Simulation summary

PET-OMat-S (machine-learned potential) run on Au finished: average volume per atom = 18 Å3/atom [experimental value: volume = 16.96 Å³/atom (diffraction)]
PET-OMAD-S (machine-learned potential) run on SiO2 (No. 5), biaxial ε∥ = -2%, (001) plane finished: average volume per atom = 17 Å3/atom [experimental value: unstrained SiO2 (P3121): volume = 12.56 Å³/atom (diffraction)]
PBEsol run on SnCd2Se2Te (No. 156), at 3 GPa finished: average volume per atom = 24 Å3/atom
PBEsol run on anatase-type IrO2 finished: average volume per atom = 12 Å3/atom [experimental value: IrO2 (P42/mnm): volume = 10.68 Å³/atom (diffraction)]